filled skutterudite SrRu4Sb12 | PBEsol, at 300 K with vibrations | atomic volume at room temperature with phonon contributions (PBEsol) 23.77 Å^3/atom
HfTiPt6 (P4/mmm) | PBEsol, at 300 K with vibrations | atomic volume at room temperature with phonon contributions (PBEsol) 15.46 Å^3/atom
tetragonal ordered Cs0.5Li0.5Br0.5Cl0.5 (P4/nmm, #129) | PBEsol, at 300 K with vibrations | atomic volume at room temperature with phonon contributions (PBEsol) 31.03 Å^3/atom
cubic PaHfTc2 (Fm-3m, #225) | PBEsol, at 300 K with vibrations | atomic volume at room temperature with phonon contributions (PBEsol) 18.30 Å^3/atom
cubic Tb4Sb3 (I-43d, #220) | PBEsol, at 300 K with vibrations | atomic volume at room temperature with phonon contributions (PBEsol) 27.15 Å^3/atom; vs measured: volume = 27.44 Å³/atom (diffraction)
NaCa3SbO6 (R-3c) | PBEsol, at 300 K with vibrations | atomic volume at room temperature with phonon contributions (PBEsol) 13.08 Å^3/atom
cubic Zr4Sb3 (I-43d, #220) | PBEsol, at 300 K with vibrations | atomic volume at room temperature with phonon contributions (PBEsol) 22.48 Å^3/atom
tetragonal BaPtSn3 (I4mm, #107) | PBEsol, at 300 K with vibrations | atomic volume at room temperature with phonon contributions (PBEsol) 26.75 Å^3/atom
tetragonal Tl2PbSb (P4/nmm, #129) | PBEsol, at 300 K with vibrations | atomic volume at room temperature with phonon contributions (PBEsol) 29.91 Å^3/atom
tetragonal ordered K0.5Na0.5TmPb2 (P4/mmm, #123) | PBEsol, at 300 K with vibrations | atomic volume at room temperature with phonon contributions (PBEsol) 29.11 Å^3/atom
orthorhombic LuMoC2 (Pnma, #62) | PBEsol, at 300 K with vibrations | atomic volume at room temperature with phonon contributions (PBEsol) 12.14 Å^3/atom
TmZn2 (Imma) | PBEsol, at 300 K with vibrations | atomic volume at room temperature with phonon contributions (PBEsol) 18.65 Å^3/atom; vs measured: volume = 19.50 Å³/atom (diffraction)
cubic Laves phase YbAl2 | PBEsol, at 300 K with vibrations | atomic volume at room temperature with phonon contributions (PBEsol) 19.98 Å^3/atom
cubic ordered Ba0.5Sr0.5 (Pm-3m, #221) | PBEsol, at 300 K with vibrations | atomic volume at room temperature with phonon contributions (PBEsol) 56.11 Å^3/atom
tetragonal LaC2 (I4/mmm) | PBEsol, at 300 K with vibrations | atomic volume at room temperature with phonon contributions (PBEsol) 16.66 Å^3/atom; vs measured: volume = 16.95 Å³/atom (diffraction)
tetragonal DyInPb2 (P4/mmm, #123) | PBEsol, at 300 K with vibrations | atomic volume at room temperature with phonon contributions (PBEsol) 26.74 Å^3/atom
MgPd6BBi (P4/nmm) | PBEsol, at 300 K with vibrations | atomic volume at room temperature with phonon contributions (PBEsol) 15.36 Å^3/atom
PrCoO3 (R-3c) | PBEsol, at 300 K with vibrations | atomic volume at room temperature with phonon contributions (PBEsol) 10.81 Å^3/atom; vs measured: PrCoO3 (Pm-3m): volume = 10.80 Å³/atom (diffraction)
hexagonal PrBr (P6_3/mmc, #194) | PBEsol, at 300 K with vibrations | atomic volume at room temperature with phonon contributions (PBEsol) 27.81 Å^3/atom
skutterudite RhP3 | PBEsol, at 300 K with vibrations | atomic volume at room temperature with phonon contributions (PBEsol) 15.99 Å^3/atom
hexagonal YbCdSn (P-62m, #189) | PBEsol, at 300 K with vibrations | atomic volume at room temperature with phonon contributions (PBEsol) 25.18 Å^3/atom
Th5Sb4 (P63/mcm) | PBEsol, at 300 K with vibrations | atomic volume at room temperature with phonon contributions (PBEsol) 28.43 Å^3/atom
RbErO2 (R-3m) | PBEsol, at 300 K with vibrations | atomic volume at room temperature with phonon contributions (PBEsol) 16.53 Å^3/atom; vs measured: volume = 16.66 Å³/atom (diffraction)
TmTl3 (Pm-3m) | PBEsol, at 300 K with vibrations | atomic volume at room temperature with phonon contributions (PBEsol) 25.60 Å^3/atom; vs measured: volume = 25.22 Å³/atom (diffraction)